Simulation summary

| compound | symmetry | system | theory | remark | result | experimental value |
|---|---|---|---|---|---|---|
| La3Rh2C2N3 | I4/mmm | - | HSE | - | density of states within about 0.4 eV of the Fermi energy 0.193 states/eV per atom | - |
| FeCoPdNi | P4mm | (110) surface, 5.4 Å film | HSE | - | electron work function 4.5 eV | - |
| rhombohedral Sc3Y5As8 | R-3m, no. 166 | - | HSE | - | theoretical energy of the lowest unoccupied state relative to the highest occupied state 0.055 eV | - |
| tetragonal NiIr6Ru | P4/mmm, no. 123 | neutral iridium-on-nickel antisite defect (IrNi), cell size N_atoms = 32 | GGA-PBEsol | - | density of states within about 0.4 eV of the Fermi energy 0.976 states/eV per atom | - |
| monoclinic Sn4Cd2Pb2TeS7 | Cm, no. 8 | - | HSE | doubtful: it includes the strain energy of another functional's geometry | heat of formation -0.4 eV/atom | - |
| hexagonal Ga3N2As | P6_3mc, no. 186 | substitutional manganese impurity at the gallium site (MnGa) (next to 4 N), 1 in every 24 substituted | DFT-LDA | doubtful: it includes the strain energy of another functional's geometry | ΔE_sub 1.1 eV | - |
| orthorhombic MgP2 | Pna2_1, no. 33 | neutral vacant magnesium site (VMg), supercell size: 48 atoms, chemical potential limit: Mg-rich | MACE-MPA-0 (machine-learned potential) | - | formation energy 1.8 eV | - |
| orthorhombic Al4GaP2Sb3 | Imm2, no. 44 | neutral vacant antimony site (VSb) (next to 4 Al), cell size N_atoms = 30 | HSE | doubtful | theoretical largest eigenvalue gap in the neighborhood of the Fermi level 0.460 eV | - |
| orthorhombic MoTa3 | Immm, no. 71 | - | HSE | - | density of states within about 0.4 eV of the Fermi energy 0.775 states/eV per atom | - |
| tetragonal IrRu | I4_1/amd, no. 141 | substitutional nickel impurity at the iridium site (NiIr), 1 in every 16 substituted | GGA-PBEsol | doubtful | ΔE_sub 0.5 eV | - |
| monoclinic SiSe2 | P2_1/c, no. 14 | substitutional iridium impurity at the silicon site (IrSi) (site 2 of 2), 1 in every 8 substituted | r2SCAN+D3(BJ) | doubtful | total spin moment per cell 1 Bohr magnetons | - |
| tetragonal Al3Zr5 | I4/mcm, no. 140 | - | OFR2 | doubtful: it includes the strain energy of another functional's geometry | heat of formation -0.4 eV/atom | formation enthalpy = -384 kJ/mol (Knudsen effusion) |
| monoclinic Cd4MgS3Se2 | Cm, no. 8 | substitutional lithium impurity at the cadmium site (LiCd) (next to 4 Se), 1 in every 12 substituted | HSE | - | theoretical largest eigenvalue gap in the neighborhood of the Fermi level 1.866 eV; theoretical energy of the lowest unoccupied state relative to the highest occupied state 0.000 eV | - |
| orthorhombic BiIn3Au12 | Amm2, no. 38 | - | r2SCAN+SOC | - | density of states within about 0.4 eV of the Fermi energy 0.282 states/eV per atom | - |
| tetragonal Pd6MnMg | I4mm, no. 107 | - | HSE | - | magnetic moment 0.7 μ_B/atom | - |
| orthorhombic Pt3Si | Pnma, no. 62 | substitutional copper impurity at the platinum site (CuPt) (site 2 of 2), 1 in every 24 substituted | r2SCAN+rVV10 | doubtful: it includes the strain energy of another functional's geometry | ΔE_sub 0.5 eV | - |
| tetragonal InAu12Mg3 | P4/mmm, no. 123 | neutral vacant magnesium site (VMg) (site 2 of 2), 32-atom supercell, elemental reference states | r²SCAN | - | formation energy 1.8 eV | - |
| triclinic NbTaCu3O8 | P1, no. 1 | - | GGA-PBEsol | not the ground state | magnetic moment 0.2 μ_B/atom | - |
| Nb10C7 | C2/m | (010) surface, 15.5 Å film | r²SCAN | - | electron work function 3.4 eV | - |
| orthorhombic Pt5Nb3Ta | Imm2, no. 44 | - | vdW-DF-cx | - | theoretical E_gap 0.0 eV | - |
| triclinic MgPb4Se3S2 | P1, no. 1 | - | r²SCAN | - | heat of formation -0.8 eV/atom | - |
| monoclinic Mo3W4 | C2/m, no. 12 | (1 1 0) face, film thickness 13.0 Å | r²SCAN | - | density of states within about 0.2 eV of the Fermi energy 0.674 states/eV per atom | - |
| orthorhombic AuRbSe | Cmcm, no. 63 | (1 0 0) face, film thickness 10.1 Å | PET-MAD-S 1.6 (machine-learned potential) | - | surface energy γ 0.2 J/m² | - |
| monoclinic CrSrBaO4 | P2_1/m, no. 11 | (1 0 0) face, film thickness 11.1 Å | HSEsol | - | ionization potential 4.5 eV | - |